DFT results

Q: What does PBEsol give for a (11-20)-oriented BeGeAs$_{2}$ surface [P3m1] (9.5 Å thin film)?
A: The electron affinity is 4.69 eV.

Task: estimate the PBEsol0 result for a (100)-oriented PbFCl-type zirconium oxysulfide surface (3.6 Å thin film).
Answer: ionization potential 7.48 eV

Q: What does PBE give for a two-dimensional crystal of WSSe [R3m] (2L)?
A: The theoretical band gap is 1.08 eV.
In experiments on WSSe (R3m), the optical gap is 1.84 eV (film, 1 layer, photoluminescence band centre).

Q: What does PBE give for Ga$_{2}$In$_{2}$AlP$_{3}$As$_{2}$ [Cm]?
A: The mean distance from In to its 4 nearest neighbours is 2.594 Å and the mean distance from Al to its 4 nearest neighbours is 2.455 Å.

Task: estimate the PBE result for L21 InCu$_{2}$Lu (remark: doubtful).
Answer: density of states within about 0.4 eV of the Fermi level 0.333 states/eV per atom

Q: What does optB88-vdW give for the $\mathrm{B_{i}}^{0}$ defect in gallium [Cmce] (32-atom supercell, referenced to the pure elements) (remark: doubtful: it includes the strain energy of another functional's geometry)?
A: The formation energy is 2.36 eV.

Task: estimate the PBEsol result for the (11-20) surface of Ga2CS [R3m] (8.8 Å film).
Answer: theoretical band gap 0.76 eV

Q: What does WC give for a (0001)-oriented indium surface [P6$_{3}$/mmc] (13.6 Å thin film) (remark: doubtful)?
A: The density of states within about 0.2 eV of the Fermi level is 0.543 states/eV per atom.

Q: What does PBE give for the (001) surface of rock-salt VC [Fm-3m] (6.3 Å film)?
A: The density of states within about 0.2 eV of the Fermi level is 0.603 states/eV per atom.

Q: What does rVV10 give for a two-dimensional crystal of brucite H$_{2}$MgO$_{2}$ [P-3m1] (layer count 1)?
A: The electron affinity is 1.36 eV.

Task: estimate the PW91 result for TiZr$_{4}$C$_{5}$ [C2/m] (remark: doubtful: it includes the strain energy of another functional's geometry).
Answer: formation energy -0.95 eV per atom

Task: estimate the PBEsol result for CuCdGeO$_{4}$ [Pmc2$_{1}$].
Answer: volume 11.0 Å³ per atom